Task: estimate the DFT-LDA result for Ta2Mo3Ni [R-3m].
Answer: DOS within ~0.2 eV of E$_F$ 1.216 states/eV per atom

Q: What does DFT-LDA give for NiAl [Pmmn]?
A: The average volume per atom is 12 Å^3/atom.
Experimentally, NiAl (Pm-3m) has a volume of 11.96 Å³/atom (diffraction).

Task: estimate the r2SCAN meta-GGA result for orthorhombic strontium zirconium trioxide [Pnma, no. 62].
Answer: lattice parameter a 5.839 Å, unit-cell parameter b 8.209 Å, lattice constant c 5.794 Å, ρ 5.425 g cm⁻³, mean NN distance 2.184 Å and d$_{min}$(O–first shell) 2.100 Å
Experiment gives it a = 4.088 Å (on the paper's own axes) and a density of 5.48 g/cm³.

Q: What does BLYP give for SrAs$_2$O$_6$ [P$\bar{3}$1m, no. 162]?
A: The highest zone-center phonon frequency of the computed cell is 681.9 cm-1.

Task: estimate the HSE06 hybrid DFT result for Mn$_4$Mg$_4$Si$_3$Ge [I4mm, no. 107] (remark: not the ground state).
Answer: magnetization M 1.4 Bohr magnetons per atom

Task: estimate the vdW-DF-cx result for cubic trisodium antimonide (+0.5% uniaxial strain along [001]).
Answer: energy relative to the unstrained structure 0.029 meV atom⁻¹ and applied uniaxial stress (σ > 0 for tension) 0.068 GPa

Q: What does r²SCAN+D3(BJ) give for Bi$_2$CaS$_4$ [R$\bar{3}$m, no. 166]?
A: The average volume per atom is 25 Å^3/atom.

Task: estimate the GGA-PBEsol result for CuPt-ordered GaAlAs2 [R3m].
Answer: Voigt–Reuss–Hill shear modulus 38.08 GPa, Hill-averaged Young's modulus 95.63 GPa, elastic stiffness coefficient c$_{11}$ 120.2 GPa, elastic stiffness coefficient c$_{12}$ 39.61 GPa and elastic stiffness coefficient c$_{13}$ 30.93 GPa

Task: estimate the HISS result for Pt$_5$Mn [Cmmm, no. 65] (+2% biaxial strain in the (010) plane, other dimensions held).
Answer: DOS within ~0.2 eV of E$_F$ 0.316 states/eV per atom, DOS spin polarization near E$_F$ -24.61 %, largest atomic spin magnetic moment 4.456 μB, energy relative to the unstrained structure 18.52 meV atom⁻¹ and mean in-plane stress σ$_∥$ (positive = tensile) 9.087 GPa

Task: estimate the r²SCANh result for RbLi2As [Fm-3m].
Answer: computed E$_g$^dir 2.518 eV

Task: estimate the GGA-PBEsol result for Au$_3$Y$_2$Ca [P4/mmm, no. 123].
Answer: bulk modulus B$_0$ 76 GPa

Q: What does PET-OMAD-S+D3(BJ) (machine-learned potential) give for AlIn$_2$Sc$_2$N$_5$ [R3m, no. 160] (remark: without LO-TO splitting)?
A: The highest phonon wavenumber at q = 0 (without LO–TO splitting) is 678 cm-1.

Q: What does HISS give for Sn2SiS2Se4 [P3m1]?
A: The computed E$_{gap}$ is 1.0 eV.

Q: What does r2SCAN meta-GGA give for TaK$_3$Te$_4$ [I$\bar{4}$3m, no. 217]?
A: The ρ is 4.250 g cm⁻³, the mean NN distance is 2.957 Å, the lattice parameter a is 8.581 Å and the ⟨d$_{NN}$⟩ (Ta site, 4-fold coordination) is 2.627 Å.

Q: What does DD-PBE0+SOC give for NaInO2 [P63/mmc] (on the lattice of NaYO2)?
A: The computed E$_g$^dir is 3.772 eV.
In experiments on unstrained NaInO2 (R-3m), the band gap is 3.9 eV (powder).

Q: What does GGA-PBEsol give for AlGa$_2$PAs$_2$ [P3m1, no. 156]?
A: The E$_f$ is -0.4 eV/atom.